Computed values

Calculations on the (010) surface of Ru2CoNiGe4 (space group Cm) (9.3 Å film) with HSEsol yield a work function φ of 4.90 eV.
Calculations on the (10-11) face of dihafnium sulfide (space group #194) (film thickness 5.6 Å) with r2SCAN yield a work function φ of 4.13 eV.
Calculations on the (100) face of V3C (space group #59) (film thickness 6.2 Å) with LDA yield a work function φ of 4.89 eV.
In experiments on the (001) surface of TaC (Fm-3m), the work function is 4.3 eV ((001) face, experiment quoted from Aizawa). With r2SCAN, we obtain for the (001) face of rocksalt tantalum(IV) carbide (space group #225) (film thickness 8.9 Å) a work function φ of 3.46 eV.
With PBEsol, we obtain for the (10-10) face of ScNiSn (space group #189) (film thickness 6.2 Å) a work function φ of 3.78 eV.
Calculations on the (11-20) face of Hf3TiP4 (space group #156) (film thickness 7.2 Å) with r2SCAN yield a work function φ of 4.11 eV.
With HSE06, we obtain for the (100) face of NiAg2Cu4 (space group #107) (film thickness 6.9 Å) (remark: doubtful: the cells may differ in a second way, such as a distortion that only some of them made, so their differences needn't come from the stated change) a work function φ of 4.08 eV.
With HISS, we obtain for the (110) face of V3W5 (space group #123) (film thickness 4.4 Å) a work function φ of 4.86 eV.
Calculations on the (010) face of Y2PtSi (space group #38) (film thickness 7.9 Å) with PBEsol yield a work function φ of 3.40 eV.
With SG4, we obtain for the (110) face of ZrPtIn (space group #216) (film thickness 9.0 Å) a work function φ of 3.84 eV.
With r2SCAN, we obtain for the (11-20) surface of Mo3Co2NiSi3 (space group P3m1) (5.7 Å film) a work function φ of 4.60 eV.
Calculations on the (100) face of Mg6RhAg (space group #139) (film thickness 4.6 Å) with r2SCAN+SOC yield a work function φ of 3.62 eV.
Calculations on the (110) face of RhPtGe (space group #216) (film thickness 4.1 Å) with MS-PBEl yield a work function φ of 4.99 eV.
With HSE06, we obtain for the (10-10) surface of Sc4Au3Sn (space group R-3m) (4.2 Å film) a work function φ of 3.55 eV.
With WC, we obtain for the (10-10) surface of Pd6Cu2Ge (space group P-62m) (12.5 Å film) a work function φ of 4.78 eV.
Calculations on the (010) face of Ag8Cu (space group #2) (film thickness 9.7 Å) with PBEsol yield a work function φ of 4.35 eV.
Calculations on the (001) face of anti-B-sesquioxide-type trimagnesium dinitride (space group #12) (film thickness 10.6 Å) with PBEsol yield a work function φ of 3.57 eV.
With rMS-RPBEl, we obtain for a (001) film of NbIr (~10 Å thick, outermost Nb replaced by V) a work function φ of 4.17 eV.
Calculations on the (110) face of Rh3Ni (space group #47) (film thickness 4.3 Å) with HSEsol (remark: doubtful) yield a work function φ of 5.03 eV.
With HSEsol, we obtain for the (110) face of Zr4NbPd3 (space group #123) (film thickness 12.0 Å) a work function φ of 3.98 eV.
With HSE06, we obtain for the (10-10) surface of Mg3Ir2PdIn3 (space group P-62m) (19.9 Å film) a work function φ of 4.13 eV.
Calculations on the (100) face of BaSr8Ca4 (space group #87) (film thickness 7.4 Å) with PBEsol yield a work function φ of 2.61 eV.
Calculations on a (111) film of WMo (~7 Å thick, outermost W replaced by Ru) with r2SCAN yield a work function φ of 4.44 eV.
With HSE06, we obtain for the (001) face of HfCoSi2 (space group #63) (film thickness 3.9 Å) a work function φ of 4.66 eV.